DFT results

crystal & symmetry & system & theory & result & experimental value \\
\hline
CsLiWO4 & F-43m & - & DFT (r2SCAN) & density ρ 4.28 g/cm3; ΔE vs. competing phases 6 meV per atom; cohesive energy 5.50 eV per atom & - \\
CaGeF6 & P42/mcm & - & DD-r2SCANH with spin-orbit coupling & minimum direct energy gap less the fundamental gap with the dielectric-dependent hybrid DD-r²SCANH 0.00 eV & - \\
tetragonal GaGe$_{2}$ & No. 138 & - & DFT (r2SCAN) & V/N 23.3 Å³ per atom & - \\
monoclinic RbAuBr$_{3}$ & No. 12 & - & r2SCAN+rVV10 & density ρ 5.33 g/cm3; cohesive energy 2.76 eV per atom & - \\
trigonal Ba$_{2}$Fe$_{2}$Al$_{2}$H$_{13}$ & No. 149 & - & DFT (r2SCAN) & V/N 10.0 Å³ per atom & - \\
cubic CeCr$_{3}$Re$_{4}$O$_{12}$ & No. 204 & - & r2SCAN+U & heat of formation -1.88 eV per atom & - \\
orthorhombic ScIrAs & No. 62 & - & DFT (r2SCAN) & calculated bandgap energy 0.00 eV & - \\
monoclinic KScSnS$_{4}$ & No. 11 & - & DFT (PBE) & V/N 27.0 Å³ per atom & - \\
rhombohedral Sr$_{2}$MgMn$_{2}$P$_{2}$O$_{2}$ & No. 166 & - & DFT (r2SCAN) & total magnetic moment per atom 0.00 μ_B/atom & - \\
Zr6Ta4N5 & Amm2 & - & DFT (r2SCAN) & total magnetic moment per atom 0.00 μ_B/atom & - \\
monoclinic Ag$_{2}$NiCl$_{6}$ & No. 12 & - & hybrid DFT (HSE06) & calculated E$_{g}$ (direct) 0.58 eV & - \\
orthorhombic GdTcB$_{4}$ & No. 65 & - & DFT (r2SCAN) & heat of formation -0.65 eV per atom & - \\
orthorhombic CsTl$_{4}$Cl$_{5}$ & No. 63 & - & DFT (PBE) & V/N 35.8 Å³ per atom & - \\
tetragonal NaLiBa$_{2}$H$_{6}$ & No. 123 & - & DFT (r2SCAN) & heat of formation -0.55 eV per atom & - \\
hexagonal Th$_{3}$Ir$_{2}$ZnGa$_{3}$ & No. 189 & no spin & DFT (r2SCAN) & calculated bandgap energy 0.00 eV & - \\
YVO4 & I41/amd & - & DFT (r2SCAN) & density ρ 4.24 g/cm3; ΔE vs. competing phases -205 meV per atom; cohesive energy 6.65 eV per atom & density = 4.25 g/cm³ (zircon type, synthetic) \\
Hf2Ti3S2 & C2/m & - & DFT (r2SCAN) & density ρ 8.13 g/cm3; ΔE vs. competing phases 75 meV per atom; cohesive energy 5.64 eV per atom; density of states at the Fermi energy 0.72 per eV per atom & - \\
trigonal Ba$_{3}$Fe$_{2}$TeO$_{9}$ & No. 164 & - & r2SCAN+U & calculated E$_{g}$ (direct) 2.76 eV & - \\
hexagonal ReMnB$_{4}$ & No. 187 & - & DFT (PBE) & shear modulus 258 GPa; Young modulus 607 GPa & - \\
monoclinic AlWO$_{4}$ & No. 12 & - & r2SCAN+U & V/N 9.9 Å³ per atom & volume = 9.78 Å³/atom (diffraction) \\
rhombohedral K$_{3}$Ag$_{3}$P$_{2}$ & No. 166 & - & HSEsol & V/N 25.9 Å³ per atom & - \\
orthorhombic K$_{2}$AgVS$_{4}$ & No. 70 & - & r2SCAN+rVV10 & density ρ 2.99 g/cm3; ΔE vs. competing phases -12 meV per atom; cohesive energy 3.89 eV per atom & - \\
ScAl(BO3)2 & R-3 & - & DFT (PBE) & V/N 9.2 Å³ per atom & - \\
YAuTe2 & P-421m & - & r2SCAN+rVV10 & density ρ 7.94 g/cm3; ΔE vs. competing phases 60 meV per atom; cohesive energy 4.30 eV per atom & - \\
tetragonal BeCr$_{2}$O$_{7}$ & No. 84 & no spin & r2SCAN+U & V/N 24.9 Å³ per atom & - \\
monoclinic AsTe$_{2}$ & No. 12 & - & r2SCAN+rVV10 & V/N 29.4 Å³ per atom & - \\
CsAlMo2O8 & P-3m1 & - & hybrid DFT (HSE06) & heat of formation -2.30 eV per atom & - \\
triclinic Sb$_{2}$OS$_{2}$ & No. 2 & - & r2SCAN+D4 & density ρ 5.05 g/cm3; ΔE vs. competing phases 48 meV per atom & Sb2OS2 (kermesite, P-1): density = 4.68 g/cm³ (specific gravity) \\
monoclinic BaRh$_{3}$O$_{6}$ & No. 12 & - & r2SCAN+rVV10 & heat of formation -1.44 eV per atom & - \\
tetragonal BaZnPF & No. 129 & - & DFT (r2SCAN) & V/N 20.4 Å³ per atom & volume = 20.42 Å³/atom (293 K, diffraction) \\
monoclinic Th$_{2}$Mo$_{3}$Si$_{4}$ & No. 14 & - & DFT (r2SCAN) & heat of formation -0.52 eV per atom & - \\
cubic Cs$_{2}$ReCl$_{6}$ & No. 225 & - & DFT (r2SCAN) & V/N 31.0 Å³ per atom & volume = 29.96 Å³/atom (diffraction) \\